Calculated properties

Q: What does HSE03 give for LaScO$_{3}$ (No. 187) (keeping the LaLuO$_{3}$ lattice)?
A: The calculated E$_{g}$^dir is 3.038 eV.
Experimentally, unstrained LaScO3 (Pnma) has a band gap of 6.0 eV (onset of optical conductivity).

Task: estimate the MACE-MPA-0 (machine-learned potential) result for rock-salt AgI.
Answer: enthalpy of formation -0.31 eV/atom
As measured, AgI (hexagonal, P63mc) has a formation enthalpy of -62 kJ/mol (298 K).

Q: What does LDA give for InGaN2 (P3m1)?
A: The V/N is 13.2 Å^3/atom.

Task: estimate the PBEsol result for TiNbMo2 (Fm-3m).
Answer: mean Fermi speed 5.126 10⁵ m/s, G$_{VRH}$ 47.02 GPa, VRH-averaged elastic modulus E 131.2 GPa, second-order elastic constant C$_{11}$ 307.6 GPa, second-order elastic constant C$_{12}$ 157.4 GPa and second-order elastic constant C$_{44}$ 34.06 GPa

Q: What does PBEsol give for Cd$_{2}$HgS$_{2}$Se (No. 119) (remark: doubtful: the gap is so narrow that the bands may be inverted)?
A: The m$_{h}$* (harmonic average over directions) is 0.094 m_0.

Q: What does PBE+rVV10L give for NbTaW2 (P4/mmm)?
A: The enthalpy of formation is -0.07 eV/atom.

Q: What does MACE-MPA-0 (machine-learned potential) give for AlScIn2N4 (I-4m2) (remark: without LO-TO splitting)?
A: The highest optical phonon frequency at Γ is 506 cm⁻¹.

Q: What does PBEsol give for WV2 (Fd-3m)?
A: The V/N is 13.8 Å^3/atom.

Task: estimate the PET-OMat-S (machine-learned potential) result for Tl$_{2}$CdCl$_{4}$ (No. 139) (remark: without LO-TO splitting).
Answer: highest optical phonon frequency at Γ 226 cm⁻¹

Task: estimate the r2SCAN result for shandite Rh3Sn2S2 (R-3m).
Answer: enthalpy of formation -0.56 eV/atom

Q: What does PBEsol give for c-BAs (under uniaxial strain of +4.5% in the [111] direction, other dimensions fixed)?
A: The mean nearest-neighbor separation is 2.081 Å, the min. B–1NN distance is 2.081 Å and the distance from B to its farthest first-shell neighbor is 2.141 Å.

Task: estimate the MS2 result for GaBAs$_{2}$ (No. 115) (under biaxial strain of +1.2% in the (001) plane).
Answer: V/N 18.2 Å^3/atom

Task: estimate the PET-OMAD-S (machine-learned potential) result for CsCl-type RuSi (Pm-3m) (+1.5% uniaxial strain along [110]) (remark: without LO-TO splitting).
Answer: highest optical phonon frequency at Γ 263 cm⁻¹

Task: estimate the HSE06@PBE result for BeZnS$_{2}$ (No. 160).
Answer: calculated E$_{g}$^dir 4.548 eV

Q: What does PBE give for C15 SrIr$_{2}$?
A: The density of states within about 0.2 eV of the Fermi energy is 1.099 states/eV per atom.

Task: estimate the SevenNet-0 (machine-learned potential) result for Al$_{3}$NP$_{2}$ (No. 156).
Answer: second-order elastic constant C$_{44}$ 38.08 GPa, Poisson's ratio (Voigt–Reuss–Hill average) 0.342, calculated Vickers hardness (empirical relation) 5.587 GPa, polycrystalline longitudinal elastic wave velocity v$_{l}$ 7.776 km s⁻¹, polycrystalline shear wave velocity 3.809 km s⁻¹ and Debye temperature from elastic constants 495.1 K

Q: What does Tersoff (force field) give for Ge$_{2}$Si (No. 141) (under biaxial strain of +1% in the (001) plane)?
A: The V/N is 22.0 Å^3/atom.

Task: estimate the PBEsol result for niningerite (MgS) (under biaxial strain of -1% in the (001) plane).
Answer: m$_{h}$* (harmonic average over directions) 0.485 m_0, total energy per atom referenced to zero strain 1.971 meV atom⁻¹ and average in-plane normal stress (+ tensile, − compressive) -1.850 GPa

Q: What does rev-vdW-DF2 give for RbLi3I4 (Pm-3m)?
A: The m$_{h}$* (harmonic average over directions) is 0.745 m_0.

Task: estimate the RPBE+D3+SOC result for rock-salt MgSe (No. 225) (-1.5% [110] uniaxial strain) (remark: doubtful).
Answer: CBM effective mass 0.29 m_0

Task: estimate the MS2 result for ZrNb3C4 (Pmmm).
Answer: density of states within about 0.2 eV of the Fermi energy 0.351 states/eV per atom

Task: estimate the PBE+D3(BJ) result for CsCl-type LiAg (Pm-3m) (remark: without LO-TO splitting).
Answer: highest optical phonon frequency at Γ 354 cm⁻¹

Q: What does PBEsol give for ZrSiC$_{2}$ (No. 160) (+2.25% [0001] uniaxial strain)?
A: The ⟨ε$_{⊥}$⟩ is -0.532 %.

Task: estimate the PET-OMAD-S (machine-learned potential) result for RuSe$_{2}$ (No. 205) (remark: without LO-TO splitting).
Answer: highest optical phonon frequency at Γ 271 cm⁻¹

Task: estimate the MACE-MPA-0 (machine-learned potential) result for RuCuTi$_{2}$ (No. 123).
Answer: V/N 14.4 Å^3/atom

Q: What does PET-MAD-S 1.6 (machine-learned potential) give for CSi$_{2}$ (No. 119)?
A: The V/N is 12.8 Å^3/atom.

Task: estimate the PBEsol result for diamond cubic Si (No. 227) (4 GPa).
Answer: calculated E$_{g}$^dir 2.535 eV
Experiment gives Si (diamond, Fd-3m) at ambient pressure a smallest direct gap of 3.4 eV (approximate).

Task: estimate the PBEsol result for C1 N2 Ta2 W1 (P3m1).
Answer: density ρ 15.36 g cm⁻³, mean nearest-neighbor separation 2.190 Å, unit cell dimension a 2.917 Å, lattice constant c 8.589 Å and ⟨d$_{NN}$⟩ (W site, 6-fold coordination) 2.174 Å

Task: estimate the PBEsol result for zinc-blende CdS (No. 216) (under uniaxial strain of +3.6% in the [111] direction, other dimensions fixed).
Answer: total energy per atom referenced to zero strain 8.617 meV atom⁻¹ and applied uniaxial stress (σ > 0 for tension) 3.378 GPa

Q: What does PBEsol give for TiSiO$_{4}$ (No. 119) (+2.4% [110] uniaxial strain)?
A: The unit cell dimension a is 3.625 Å, the lattice constant c is 9.266 Å, the density ρ is 3.819 g cm⁻³, the mean nearest-neighbor separation is 1.802 Å, the min. Ti–1NN distance is 1.900 Å and the distance from Ti to its farthest first-shell neighbor is 2.013 Å.

Task: estimate the HSEsol result for TiSi$_{2}$C$_{3}$ (No. 119) (under biaxial strain of +2% in the (001) plane).
Answer: calculated E$_{gap}$ 1.66 eV

Task: estimate the LDA result for Ta$_{2}$IrCu (No. 139).
Answer: enthalpy of formation -0.21 eV/atom